Computed values

Formula & Method & Volume [Å³ per atom] & expt. \\
\hline
zinc-blende GaAs & PET-OMat-S (machine-learned potential) & 23.8 & volume 22.59 Å³/atom (diffraction) \\